DFT (r2SCAN) gives tetragonal ZnSnN2 [I-42d, No. 122] (on the lattice of ZnTiN2) an average nearest-neighbour interatomic distance of 1.971 Å and an average distance from the Sn site to its 4 nearest neighbors of 2.007 Å. ωB97X predicts that orthorhombic Ca3SiO [Imma, No. 74] (-3.6% uniaxial strain along [010]) has a calculated E_gap of 3.76 eV. Experimentally, unstrained Ca3SiO (Imma) has a band gap of 0.87 eV (powder, diffuse reflectance). DFT (PBEsol) predicts that cubic Ca2AuSb [Fm-3m, No. 225] has a volume per atom of 25.2 Å3/atom. DFT (PBEsol) gives rhombohedral Ti2Pd2GeSi [R3m, No. 160] (+2.4% biaxial strain in the (0001) plane) a lowest q = 0 optical phonon frequency ν_opt (minus sign if imaginary) of 59.54 1/cm. N12 gives orthorhombic Ga2AlNP2 [Imm2, No. 44] (-1% biaxial strain in the (001) plane) a volume per atom of 16.1 Å3/atom. rVV10 predicts that orthorhombic CuZnSb [Cmcm, No. 63] (on the lattice of CuZnBi) has a N(E) within ~0.2 eV of EF of 0.322 states/eV per atom. rev-vdW-DF2 predicts that tetragonal ordered ZnZr0.5Ti0.5 [P4mm, No. 99] (on the lattice of Mg2ZrTi) has a calculated E_gap of 0.00 eV. HISS+SOC predicts that triclinic LiAgCdSiSe3Te [P1, No. 1] has a calculated lowest direct bandgap of 2.265 eV and a reciprocal of the direction-averaged inverse hole effective mass of 0.864 m0. DFT (PBEsol) gives orthorhombic ordered Cd0.5Mg0.5S [Pmn21, No. 31] (+2.4% uniaxial strain along [001], other dimensions held) a strain energy of 3.009 meV per atom and a uniaxial tensile stress (negative in compression) of 1.694 GPa. DFT (r2SCAN) gives tetragonal HfTaMn2 [P4/mmm, No. 123] a lattice constant a of 3.089 Å, a lattice constant c of 6.213 Å, a density of 13.15 g/cc, an average nearest-neighbour interatomic distance of 2.659 Å and an average bond length from Hf to its 8 closest atoms of 2.724 Å. HISS gives tetragonal WRu3Al2 [P4/mmm, No. 123] (+1% biaxial strain in the (100) plane) a lowest q = 0 optical phonon frequency ν_opt (minus sign if imaginary) of 112.2 1/cm. GFN1-xTB (tight binding) predicts that trigonal W3MoS2Se6 [P3m1, No. 156] (remark: doubtful: it relaxed to a cell whose proportions differ from the given one's by over 8%) has a volume per atom of 18.5 Å3/atom. optB88-vdW predicts that Cs2LiRhF6 [P-3m1] has a volume per atom of 17.0 Å3/atom. HISS+SOC gives Ag2SiSeTe2 [Cmc21] a calculated E_gap of 1.34 eV. DFT (r2SCAN) gives zinc-blende AlP [F-43m] (+0.5% biaxial strain in the (110) plane) a strain energy of 0.601 meV per atom and a half-trace of the in-plane stress tensor (compression negative) of 0.950 GPa. HSE03 gives hexagonal TiAg3 [P63/mmc, No. 194] (-2% biaxial strain in the (0001) plane) a N(E) within ~0.2 eV of EF of 0.494 states/eV per atom, a spin polarization near the Fermi level of 19.15 % and a highest spin moment of any atom of 1.480 μ_B. DFT (PBEsol) gives tetragonal ZrCo2Si2 [I4/mmm, No. 139] a ρλ along the c-axis of 8.309 10⁻¹⁶ Ω m². PET-MAD-S 1.6 (machine-learned potential) predicts that hexagonal Hf4CuZnN2 [P-6m2, No. 187] has a lowest q = 0 optical phonon frequency ν_opt (minus sign if imaginary) of 41.53 1/cm. r²SCAN+D4 gives rhombohedral CdZn4Se2Te3 [R3m, No. 160] (+1% uniaxial strain along [1-100]) a volume per atom of 27.2 Å3/atom. DFT (PBEsol) predicts that chalcopyrite MgSiP2 has a highest Gamma-point phonon wavenumber of the calculated cell of 479.5 1/cm. DFT (r2SCAN) predicts that Ga4AlAs3Sb2 [R3m] (+2.4% biaxial strain in the (10-10) plane) has a lowest q = 0 optical phonon frequency ν_opt (minus sign if imaginary) of 39.27 1/cm. DFT (PBEsol) predicts that rhombohedral MgSnBr6 [R-3, No. 148] (+1.5% biaxial strain in the (0001) plane) (remark: without LO-TO splitting) has a top zone-centre optical mode of 224 1/cm. MACE-MPA-0+D3(BJ) (machine-learned potential) predicts that monoclinic Ba2Ag2Bi2Se5S [Pm, No. 6] has a volume per atom of 28.0 Å3/atom. DFT (r2SCAN) predicts that rhombohedral RbN3 [R-3m, No. 166] has a lowest q = 0 optical phonon frequency ν_opt (minus sign if imaginary) of 121.0 1/cm. WC gives tetragonal TiZnIn2 [P4/mmm, No. 123] (remark: doubtful: differences from other cells or methods may come from unequal k-meshes, smearings or other settings) a shear modulus (VRH average) of 58.23 GPa, a Young's modulus (Voigt–Reuss–Hill average) of 145.8 GPa, an elastic constant C11 of 173.7 GPa, an elastic constant C12 of 62.23 GPa, an elastic constant C13 of 61.15 GPa and an elastic constant C33 of 166.1 GPa. SG4 predicts that monoclinic SrSF6 [C2/m, No. 12] has a calculated E_gap of 3.95 eV. hybrid DFT (HSE06) predicts that ZrAu2Al [Fm-3m] has a N(E) within ~0.2 eV of EF of 0.258 states/eV per atom and a mean magnitude of the group velocity on the Fermi surface of 9.378 10⁵ m/s. DFT (PBEsol) gives orthorhombic MnPt [Pmma, No. 51] (remark: not the ground state) a net magnetic moment μ of 2.16 Bohr magnetons per atom. BLYP gives tetragonal Mg4PtCu [I422, No. 97] (remark: doubtful) a N(E) within ~0.2 eV of EF of 0.457 states/eV per atom. DFT (PBEsol) gives LuAuO2 [P63/mmc] (remark: without LO-TO splitting) a top zone-centre optical mode of 689 1/cm. DFT (r2SCAN) gives orthorhombic Si2CGe [Pmn21, No. 31] a longest Si bond length in the first coordination shell of 2.010 Å. PET-OMAD-S (machine-learned potential) predicts that orthorhombic Mg3STe2 [Imm2, No. 44] has a lowest q = 0 optical phonon frequency ν_opt (minus sign if imaginary) of 48.74 1/cm.